Mo9Ge (I41/a) by r²SCAN -> net magnetization 0.00 Bohr magnetons per atom
NiFeHfO₅ (Pbca) by r2SCAN+U -> ρ_calc 7.04 g/cc, energy relative to the most stable decomposition products 81 meV/atom
ScGa4N5 (Cmc21) by r²SCAN -> E_form -0.88 eV atom⁻¹
Cu(SO2)4(AsF6)2 (P21/c) by r2SCAN+rVV10 -> E_form -1.73 eV atom⁻¹
WIrAl₃Si (Amm2) by r²SCAN -> E_form -0.47 eV atom⁻¹
Ba3HfSe5 (P4/mbm) by r²SCAN -> E_form -2.10 eV atom⁻¹
BaMnFe₃ScO₈ (P3) by r2SCAN+U -> E_form -2.36 eV atom⁻¹
Be19SiN10S2 (P63/mmc) by r²SCAN -> mean atomic volume 7.9 Å³/atom
SbB₂CO₆ (P1) by r2SCAN+rVV10 -> E_form -1.90 eV atom⁻¹
K₂SiC₂₃N(PF₆)F₆ (P1) by r2SCAN+rVV10 -> mean atomic volume 11.7 Å³/atom
MnTiO₄ (I4₁md) by SCAN -> E_form -2.71 eV atom⁻¹
CuIn₃As₂Se₂ (P4̄m2) by r²SCAN -> net magnetization 0.00 Bohr magnetons per atom
Li₅MgMnN₄ (Pmmn) by r2SCANh -> E_form -0.60 eV atom⁻¹
CrRhSn₂ (Amm2) by r²SCAN -> ρ_calc 8.45 g/cc, energy relative to the most stable decomposition products 42 meV/atom, E_coh per atom 4.13 eV atom⁻¹, N(E_F) 0.36 per eV per atom
Nb5Ga3 (I4/mcm) by r²SCAN -> E_form -0.41 eV atom⁻¹ [lab value: formation enthalpy -212 kJ/mol (give or take 0.018, by direct synthesis calorimetry)]
SiSe (C2) by r2SCAN+rVV10 -> computed bandgap energy 1.27 eV
CrSn₂O₆ (P2₁/c) by r2SCAN+U+rVV10 (remark: the magnetic order is undecided) -> maximum atomic magnetic moment μ_max 1.95 μB, volume magnetization μ_0M 0.23 T, spin polarization ratio at the Fermi energy (absolute value) 100 %, lowest energy among non-FM spin configurations, referenced to FM 0.0 meV per magnetic atom
Mg₂Zn₂SiN₄ (Pbca) by r²SCAN -> computed smallest direct gap 1.44 eV
Sr3As4O12Br2 (R-3) by r2SCAN+rVV10 -> modulus of rigidity (G) 40.8 GPa, elastic modulus 102 GPa
CuO (C2/c) by HSE06 -> computed smallest direct gap 2.91 eV, ρ_calc 6.79 g/cc, energy relative to the most stable decomposition products 86 meV/atom [lab value: CuO (monoclinic, C2/c): density 6.45 g/cm³ (293 K)]
La2Pd2S5 (Cmcm) by r2SCAN+rVV10 -> computed bandgap energy 0.59 eV
Nb5N4 (P31m) by r²SCAN -> mean atomic volume 11.6 Å³/atom
Sr₂Ge₃O₈(3 1 1̄) (C2/m) by r²SCAN -> ionisation energy 6.39 eV
MnCo₂Ge₂ (P3̄m1) by r²SCAN -> spin-spiral energy gain over the lowest collinear state 0.0 meV per magnetic atom, magnitude of the spin-spiral wave vector q 0 ° per nm, spin-spiral turn angle between the closest neighbors that turn, measured from collinear alignment 0.00 °